Calculated properties

crystal	symmetry	method	volume [Å³ per atom]	experiment
CeBeN2	Cmcm	r2SCAN	10.9	-
Li3Fe2O5	C2/m	r2SCAN	8.5	-
ZrPdB	F-43m	r2SCAN	15.0	-
Y3Br4	P2_1/m	r2SCAN+rVV10	30.1	-
lithium tungstate	Fmm2	HSE06	10.7	Li2WO4 (C2/c): volume = 10.36 Å³/atom (diffraction)
CsAgH2	R-3c	r2SCAN	23.7	-
CuGaGe2As4	Pmn2_1	r2SCAN	22.1	-
U2Ni3Si	P63/mmc	PBEsol	14.2	-
Sb2O3	I-43m	PBE	31.8	Sb2O3 (Fd-3m): volume = 17.17 Å³/atom (diffraction)
CoSnSb	Pmn2_1	r2SCAN	20.1	-
FePO4	C2221	r2SCAN+U	15.4	FePO4 (P3121): volume = 13.94 Å³/atom (diffraction)
CuMnO3	P-1	r2SCAN+rVV10	9.5	-
Rb3Mo7S14F3	P-6	r2SCAN+rVV10	21.2	-
LaZnAs	P6_3/mmc	PBE	22.8	-
CsNaSn2	C2/c	r2SCAN	40.6	-
Na2B4O6(C2O4)	P1	r2SCAN	11.8	-
Y2Sc3O7	C2/m	PBE	12.1	-
PO2Cl3	P2_1	r2SCAN+D4	22.5	-
CaCl2·6H2O	P321	r2SCAN+D3	9.7	volume = 10.12 Å³/atom (diffraction)
MnTcCl6	R-3	r2SCAN+U	22.7	-
tellurium chloride pentafluoride	P2_1	r2SCAN+D4	17.7	-
V2OCl2	P-6m2	r2SCAN+rVV10	16.4	-
Pt4Sb2Te2Cl	P2/m	r2SCAN	27.1	-
MnIrGa	P6_3/mmc	r2SCAN	14.4	-